Simulation summary

At the DFT (r2SCAN) level, Ni5LiP (space group P4/mmm) (+1.5% uniaxial strain along [110]) shows a volume per atom of 11.1 A^3/atom.

According to r2SCAN+D3(BJ)-ATM, C2H9N4O4As (space group Cc, no. 9) (at 1.5 GPa) has a volume per atom of 8.5 A^3/atom.

At the rev-vdW-DF2 level, ReTi2S2Se4 (space group P3m1, no. 156) shows a volume per atom of 21.2 A^3/atom.

At the r2SCAN-L level, triuranium silicide (space group I4/mmm, no. 139) shows a volume per atom of 19.4 A^3/atom. Measurements on U3Si (Pm-3m) find a volume of 20.52 Å³/atom (diffraction).

At the PET-OMat-S (machine-learned potential) level, PtCoCu6 (space group P4/mmm, no. 123) (+1.6% biaxial strain in the (001) plane) shows a volume per atom of 12.3 A^3/atom.

At the DFT (LDA) level, ScBiO4 (space group Cmmm) (+0.5% biaxial strain in the (010) plane) shows a volume per atom of 12.6 A^3/atom.

At the DFT (r2SCAN) level, Pt3Ni3GeSi2 (space group I-4m2, no. 119) (at 6 GPa) shows a volume per atom of 13.9 A^3/atom.

According to MACE-MPA-0 (machine-learned potential), TiMn2In (space group P4/mmm, no. 123) has a volume per atom of 15.6 A^3/atom.

According to HSE06+D3, alpha-bismuth selenide has a volume per atom of 29.1 A^3/atom. In the lab, Bi2Se3 (R-3m) shows a volume of 28.38 Å³/atom (diffraction).

At the hybrid DFT (HSE06) level, MgHgZn2Te4 (space group Ama2, no. 40) shows a volume per atom of 31.7 A^3/atom.

According to DFT (r2SCAN), Al4GaN4As (space group I-4m2) has a volume per atom of 12.5 A^3/atom.

According to rVV10, CH7N7O4 (space group Pc, no. 7) has a volume per atom of 9.0 A^3/atom. In experiments on it, the volume is 9.59 Å³/atom (293 K, diffraction).

According to MACE-MPA-0 (machine-learned potential), Ti5CrMn6 (space group Immm, no. 71) (+3% uniaxial strain along [010]) has a volume per atom of 13.1 A^3/atom.

At the DFT-PBEsol level, Ni2TlSe2 (space group I4/mmm, no. 139) shows a volume per atom of 19.1 A^3/atom. Measurements on it find a volume of 20.28 Å³/atom (diffraction).

At the HSE06+D3 level, C6H11Cl3O2 (space group P21/c, no. 14) shows a volume per atom of 10.3 A^3/atom. When it is measured, the volume is 11.18 Å³/atom (203 K, diffraction).

At the BEEF-vdW level, Ta4Ni3 (space group P6/mmm, no. 191) shows a volume per atom of 15.0 A^3/atom.